Computed values

Formula; Space group; Functional; V/N [Å³/atom]; observed
CoNi2P; No. 81; r2SCAN+rVV10; 10.5; -
Na2SiH6; No. 164; r²SCAN; 9.4; -
Cr7Ge; No. 123; r²SCAN; 14.9; -
Cu9Mg8Fe3Sb4O27; No. 150; r2SCAN+U; 11.8; -
Fe3Ru3Ag; No. 156; r²SCAN; 13.6; -
Fe2Al9; No. 14; r²SCAN; 15.0; -
InAlSn; No. 164; r²SCAN; 23.5; -
TiAu2; I4/mmm; r²SCAN; 16.9; volume = 16.74 Å³/atom (diffraction)